r2SCAN run on Hg2ZnS2Se (space group P3m1) finished: volume = 25.0 Å^3/atom
PBEsol run on PbSiSb2 (space group R3m) finished: volume = 31.7 Å^3/atom
PET-MAD-S 1.6 (machine-learned potential) run on ordered W0.5Mo0.5N (space group P-6m2) finished: volume = 10.0 Å^3/atom
r2SCAN run on Pb4SSe3 (space group P4/mmm) finished: volume = 28.7 Å^3/atom
PBEsol run on BiGaTe2H2 (space group Pmm2) finished: volume = 20.9 Å^3/atom
PBE+D3(BJ) run on Cd3SSe2 (space group Cc) finished: volume = 27.6 Å^3/atom
PET-OMat-S (machine-learned potential) run on IrCoSi4 (space group P4/mmm) finished: volume = 14.2 Å^3/atom
r2SCAN run on YAlO3 (space group R-3c), +0.75% biaxial strain in the (0001) plane finished: volume = 10.2 Å^3/atom [experiment: unstrained YAlO3 (P63/mmc): volume 12.34 Å³/atom (diffraction)]
PBE run on TaGe (space group F-43m) finished: volume = 25.1 Å^3/atom
rigid-ion Morse (force field) run on ordered Sn0.75Ge0.25O2 (space group P3m1) finished: volume = 26.7 Å^3/atom
PBEsol run on Y2AgO4 (space group I4/mmm) finished: volume = 13.0 Å^3/atom
PET-OMAD-S (machine-learned potential) run on monoclinic barium bismuthate (space group C2/m), +0.5% uniaxial strain along [010] finished: volume = 16.4 Å^3/atom [experiment: unstrained BaBiO3 (C2/m): volume 16.51 Å³/atom (diffraction)]
PBE run on LaYV2O6 (space group P4/mmm) finished: volume = 11.6 Å^3/atom
PBE run on IrAl3Cu2 (space group P4mm), at 1.5 GPa finished: volume = 14.3 Å^3/atom
PBEsol run on CsCl-type AlRu, -3% uniaxial strain along [111] finished: volume = 13.0 Å^3/atom [experiment: unstrained AlRu (Pm-3m): volume 13.39 Å³/atom (diffraction)]
LDA run on PbZnSeTe (space group P3m1) finished: volume = 30.1 Å^3/atom
SevenNet-0 (machine-learned potential) run on CaCdS2O8 (space group Amm2), +2.4% uniaxial strain along [100] finished: volume = 13.2 Å^3/atom
r2SCAN run on ScPb2NbO6 (space group Pmm2), -0.8% uniaxial strain along [010] finished: volume = 13.9 Å^3/atom
PET-OMat-S+D3(BJ) (machine-learned potential) run on ScAlN2 (space group P3m1) finished: volume = 12.3 Å^3/atom
PBEsol run on MgZnGeO4 (space group Imma), +1% uniaxial strain along [100] finished: volume = 10.6 Å^3/atom
optB88-vdW run on ZnSnO2 (space group P4mm) finished: volume = 17.2 Å^3/atom
rVV10 run on MnSbS3 (space group R-3) finished: volume = 21.2 Å^3/atom
PBEsol run on Sr2Hg4TlIn (space group R-3m), -1.2% uniaxial strain along [0001] finished: volume = 26.0 Å^3/atom
PBEsol run on ZrMoC2 (space group P4/mmm), +0.75% uniaxial strain along [001] finished: volume = 11.4 Å^3/atom
PBE run on Cd2AsBr (space group P3m1), +1% biaxial strain in the (0001) plane finished: volume = 33.5 Å^3/atom
PET-OMat-S (machine-learned potential) run on CoPb2TeO6 (space group Fm-3m) (remark: not the ground state) finished: volume = 13.3 Å^3/atom [experiment: volume 12.82 Å³/atom (diffraction)]
r2SCAN+D3(BJ)-ATM run on YInAlGaO6 (space group R3), -0.5% biaxial strain in the (0001) plane finished: volume = 10.5 Å^3/atom
PBEsol run on ordered Sc0.5Ga0.5N (space group P3m1) finished: volume = 10.3 Å^3/atom
PBE+D3(BJ) run on wurtzite boron nitride, +0.5% uniaxial strain along [0001] finished: volume = 5.9 Å^3/atom [experiment: unstrained BN (F-43m): volume 5.91 Å³/atom (diffraction)]
PBEsol run on ScInGa2S6 (space group R3) finished: volume = 19.6 Å^3/atom
SevenNet-l3i5 (machine-learned potential) run on bismuth niobate (BiNbO4) (space group Cmmm) finished: volume = 14.6 Å^3/atom [experiment: BiNbO4 (P-1): volume 13.55 Å³/atom (diffraction)]
PET-OMat-S (machine-learned potential) run on LaLuAl2O6 (space group I-42m), at 6 GPa finished: volume = 10.3 Å^3/atom